DFT results

When RhCo7 in P-6m2 ((11-20) plane strained biaxially by -1.2%) is calculated with PET-OMat-S (machine-learned potential), the volume is 11.1 Å3/atom.
We ran SevenNet-0 (machine-learned potential) on NbW4Mo2 in Cm and found that its volume is 16.4 Å3/atom.
When CsMg3CdP3 in Pmm2 is calculated with r2SCAN meta-GGA, the volume is 25.4 Å3/atom.
When Ti3NbO8 in Cmmm is calculated with r2SCAN meta-GGA, the volume is 9.5 Å3/atom.
We ran BEEF-vdW on Ag3Cd2F7 in I4/mmm (pressurized to 16 GPa) and found that its volume is 13.9 Å3/atom.
When Ti2CoAl5 in P4/mmm (pressurized to 4.5 GPa) is calculated with EAM (force field), the volume is 15.4 Å3/atom.
When KAgO2 in Pmmm is calculated with PET-MAD-S 1.6 (machine-learned potential), the volume is 15.5 Å3/atom.
When Rh2Pd3 in R-3m (at 4 GPa) is calculated with r2SCAN meta-GGA, the volume is 14.2 Å3/atom.
We ran DFT (PBEsol) on TaCoGe2 in P4/nmm and found that its volume is 14.3 Å3/atom.
When Mn2Ge in P63/mmc is calculated with WC, the volume is 12.2 Å3/atom.
When Mn4Ni5 in I4/mmm is calculated with r2SCAN meta-GGA (remark: not the ground state), the volume is 12.2 Å3/atom.
When TaNbCr2Co2 in Imm2 is calculated with PET-OMat-S (machine-learned potential), the volume is 13.3 Å3/atom.
We ran r2SCAN meta-GGA on Sn8Si7C in R3m and found that its volume is 25.8 Å3/atom.
When γ-MoNi3 ((010) plane strained biaxially by -2.4%) is calculated with HSE06 hybrid DFT, the volume is 11.1 Å3/atom. In the lab, unstrained MoNi3 (Pmmn) shows a volume of 11.90 Å³/atom (diffraction).
When MgPt2Al in P4/mmm is calculated with SevenNet-l3i5 (machine-learned potential), the volume is 15.3 Å3/atom.
When In6AlN3As4 in R3m is calculated with mBEEF, the volume is 17.4 Å3/atom.
We ran PET-MAD-S 1.6+D3(BJ) (machine-learned potential) on Sb2STe2 in P2/m (uniaxial strain ε = +2% along [010]) and found that its volume is 30.2 Å3/atom.
When Sn2C13Si in P3m1 is calculated with DFT (PBEsol), the volume is 8.9 Å3/atom.
When GeSiCSn in I212121 (uniaxial strain ε = +1% along [010]) is calculated with PET-MAD-S 1.6 (machine-learned potential), the volume is 18.0 Å3/atom.
We ran DFT (PBEsol) on SnGe2SiSe8 in P-4 ((100) plane strained biaxially by +1%) and found that its volume is 27.9 Å3/atom.
When InNi2Al in P4/mmm is calculated with r2SCAN meta-GGA, the volume is 13.4 Å3/atom.
We ran SevenNet-0 (machine-learned potential) on Nb3Pd in Pm-3n and found that its volume is 17.7 Å3/atom.
We ran r2SCAN+SOC on Mo3CAs in Cmcm ((001) plane strained biaxially by +0.5%) and found that its volume is 13.7 Å3/atom.
When SrPtPb in P213 is calculated with DFT (PBEsol), the volume is 29.3 Å3/atom.